Calculated properties

Calculations on Ti2ZnNiO6 (R3) (-1% uniaxial strain along [1-100]) with WC yield a net spin moment of 0.2 μB/atom.

With DFT (PBE), we obtain for Cs2O (R-3m) (-3% biaxial strain in the (0001) plane, other dimensions held) (remark: without LO-TO splitting) a highest optical phonon frequency at Γ of 292 cm-1.

With MACE-MPA-0 (machine-learned potential), we obtain for NaNbO2 (P63/mmc) a volume per atom of 11 Å³/atom. Experiment gives it a volume of 11.01 Å³/atom (diffraction).

With r²SCAN+rVV10, we obtain for Pb3Si2C3 (P3m1) a N(E) within ~0.2 eV of EF of 0.181 states/eV per atom.

Calculations on tetragonal TiBaO3 (P4mm) (+0.5% biaxial strain in the (001) plane) with DFT (PBEsol) yield a relative change in the (001) interplanar spacing of -0.638 %.

Calculations on Cd4GeSiO8 (P3m1) with DFT (PBEsol) yield a conduction-band effective mass of 0.25 m_e.

Calculations on NbAgO2S (Ima2) with SevenNet-l3i5 (machine-learned potential) (remark: without LO-TO splitting) yield a highest optical phonon frequency at Γ of 807 cm-1.

With r²SCAN+D3(BJ), we obtain for Pt2SSe3 (P21/m) a D_calc of 8.894 g/cm³, a ⟨dNN⟩ of 2.468 Å, an a-axis length of 8.241 Å, a lattice parameter b of 3.681 Å, a unit-cell parameter c of 8.270 Å and a β angle of the conventional unit cell of 101.1 degrees.

Calculations on TiCs2F6 (P-3m1) with DFT (PBE) yield a calculated band gap Eg of 5.1 eV.

With DFT-LDA, we obtain for CrY2CaO6 (R-3) (at 8 GPa) a N(E) within ~0.2 eV of EF of 0.533 states/eV per atom, a spin polarization near the Fermi level of 100 % and a highest spin moment of any atom of 1.829 μB.

With DFT-LDA, we obtain for V2ZrHfSi4 (Pm) (on the lattice of HfZrTi2Si4) a N(E) within ~0.2 eV of EF of 0.655 states/eV per atom.

Calculations on AlGaIn2O6 (Cm) (+6.75% shear strain between [100] and [010]) with DFT (PBE) yield a calculated band gap Eg of 1.5 eV.

Calculations on AgYLiP2 (Pmmm) with vdW-DF-cx yield a Debye temperature from elastic constants of 316.2 K.

With DFT (PBEsol), we obtain for a 2D form of TiBr3 (+0.75% uniaxial strain along a shortest lattice vector) a N(E) within ~0.2 eV of EF of 0.542 states/eV per atom, a spin polarization near the Fermi level of 99.84 %, a highest spin moment of any atom of 0.779 μB, an elastic strain energy of 0.232 meV/atom and a uniaxial stress (tension positive) of 0.212 N/m.

Calculations on a 2D form of InSbTe3 (+1.5% biaxial strain in its plane) with DFT (PBEsol) (remark: doubtful) yield a work function of 5.1 eV.

With DFT (PBEsol), we obtain for Ni2PdCo (Pmm2) (+2.4% biaxial strain in the (010) plane, other dimensions held) a net spin moment of 0.9 μB/atom.

With DFT (PBE), we obtain for WHfSi4 (F222) a N(E) within ~0.2 eV of EF of 0.283 states/eV per atom.

Calculations on rock-salt TaC (Fm-3m) with AM05 yield a formation enthalpy of -0.7 eV per atom. As measured, it has a formation enthalpy of -34.6 kcal/mol (298 K).

Calculations on Al5Lu (P6/mmm) with DFT (PBEsol) yield a volume per atom of 18 Å³/atom.

With PET-OMAD-S (machine-learned potential), we obtain for NbTaZrN3 (Imm2) a volume per atom of 11 Å³/atom.

With SevenNet-l3i5 (machine-learned potential), we obtain for TiK2Cl6 (Fm-3m) a formation enthalpy of -1.8 eV per atom. When it is measured, the formation enthalpy is -1747 kJ/mol.

With DFT (PBE), we obtain for NiCoPI (P3m1) a Fermi-surface average of vF of 2.821 10⁵ m/s.

Calculations on CdFeTe2 (P-4m2) with DFT (PBE) yield a highest spin moment of any atom of 3.019 μB.

Calculations on Sn3Si5 (Cmm2) (-1% uniaxial strain along [100]) with DFT (PBEsol) yield a first-shell Si bond distance (max.) of 2.584 Å and an average Poisson strain of 0.239 %.